Calculated properties

When gallium phosphide (GaP) is calculated with DFT-r2SCAN, the theoretical minimum direct band gap is 2.36 eV. Measurements on GaP (F-43m) find a smallest direct gap of 2.9 eV (sphalerite).

We ran DFT-HSE06 on cubic Ag3As4Dy3 [I-43d] (remark: 4f levels left out) and found that its theoretical minimum direct band gap is 1.44 eV.

When BaHgO2 [R-3m] is calculated with DFT-HSE06, the theoretical minimum direct band gap is 4.02 eV and the bandgap calculated with spin–orbit coupling (SOC) is 3.94 eV.

When tetragonal Ba3GeO5 [I4/mcm] is calculated with DFT-HSE06, the theoretical minimum direct band gap is 4.55 eV and the bandgap calculated with spin–orbit coupling (SOC) is 4.53 eV.

When tetragonal CuOSeY [P4/nmm] is calculated with DFT-HSE06, the theoretical minimum direct band gap is 2.43 eV and the bandgap calculated with spin–orbit coupling (SOC) is 2.35 eV. As measured, CuOSeY (P4/nmm) has an optical gap of 2.58 eV (tetragonal, powder, direct, diffuse reflection) and an optical gap of 2.58 eV (polycrystal, bulk sample).

We ran DFT-HSE06 on mullite-type Al4Bi2O9 and found that its theoretical minimum direct band gap is 4.07 eV and its bandgap calculated with spin–orbit coupling (SOC) is 3.90 eV.

We ran DFT-HSE06 on orthorhombic S4Sc2Sr [Pnma] and found that its theoretical minimum direct band gap is 2.33 eV.

We ran r2SCANh on orthorhombic Cu2KNbS4 [Ama2] and found that its theoretical minimum direct band gap is 2.67 eV, its mass density is 3.39 g/cc and its E_hull (compound itself excluded from the hull) is -6 meV per atom.

When trigonal FeO9Rh2Sr4 [P321] is calculated with DFT-HSE06, the theoretical minimum direct band gap is 1.69 eV.

We ran DFT-r2SCAN on orthorhombic AlNO2Zn2 [Cmc21] and found that its theoretical minimum direct band gap is 2.30 eV.

We ran DFT-HSE06 on perovskite KZnF3 [Pm-3m] and found that its theoretical minimum direct band gap is 8.06 eV.

We ran DFT-HSE06 on Na2SrAl4Si4O16 [Iba2] and found that its theoretical minimum direct band gap is 6.63 eV.

We ran DFT-HSE06 on monoclinic zirconium molybdate (ZrMo2O8) [C2/m] and found that its theoretical minimum direct band gap is 4.37 eV and its bandgap calculated with spin–orbit coupling (SOC) is 4.21 eV.

We ran HSE06+D3 on Ag2CdGeTe3Se [Cm] and found that its theoretical minimum direct band gap is 0.74 eV, its bandgap calculated with spin–orbit coupling (SOC) is 0.57 eV, its mass density is 6.15 g/cc and its E_hull (compound itself excluded from the hull) is 47 meV per atom.

We ran r2SCANh on TiV2O7 [Pa-3] and found that its theoretical minimum direct band gap is 3.25 eV, its mass density is 2.79 g/cc and its E_hull (compound itself excluded from the hull) is -19 meV per atom.

We ran DFT-r2SCAN on tetragonal Ag2GaInTe4 [I-4] and found that its theoretical minimum direct band gap is 0.66 eV. Experimentally, AgGa0.5In0.5Te2 (alloy, I-42d) has a band gap of 1.16 eV (film, 295 K, optical absorption edge).

We ran r2SCAN+U on tetragonal F6Fe2Li [P42nm] and found that its theoretical minimum direct band gap is 0.98 eV.

We ran DFT-HSE06 on orthorhombic Al4C4Si [Pnma] and found that its theoretical minimum direct band gap is 2.07 eV. When Al4C4Si (hexagonal wurtzite-type Al4C4Si, P63mc) is measured, the smallest direct gap is 3.2 eV (phase modulated spectroscopic ellipsometry).

We ran HSE06+D3 on wurtz-stannite CdLi2S4Sn and found that its theoretical minimum direct band gap is 3.20 eV, its bandgap calculated with spin–orbit coupling (SOC) is 3.18 eV, its mass density is 3.59 g/cc and its E_hull (compound itself excluded from the hull) is 1 meV per atom. Measurements on it find an optical gap of 3.26 eV (diffuse-reflectance spectroscopy) and a band gap of 3.26 eV (powder, diffuse reflectance).

When monoclinic NaO8Ta3 [P21/m] is calculated with DFT-r2SCAN, the theoretical minimum direct band gap is 4.23 eV.

When rhombohedral InNbO3 [R-3] is calculated with DFT-HSE06, the theoretical minimum direct band gap is 2.04 eV and the bandgap calculated with spin–orbit coupling (SOC) is 1.52 eV.

When monoclinic AsCd2P3Si2 [C2] is calculated with DFT-HSE06, the theoretical minimum direct band gap is 1.88 eV.

When orthorhombic potassium cyanate (KOCN) [Ima2] is calculated with DFT-HSE06, the theoretical minimum direct band gap is 6.47 eV.

When spinel cadmium indium selenide is calculated with DFT-HSE06, the theoretical minimum direct band gap is 1.19 eV and the bandgap calculated with spin–orbit coupling (SOC) is 1.00 eV. In the lab, CdIn2Se4 (phase not stated) shows a band gap of 1.55 eV (298 K). In the lab, CdIn2Se4 (β) shows a smallest direct gap of 1.49 eV (300 K, unpolarized, absorption).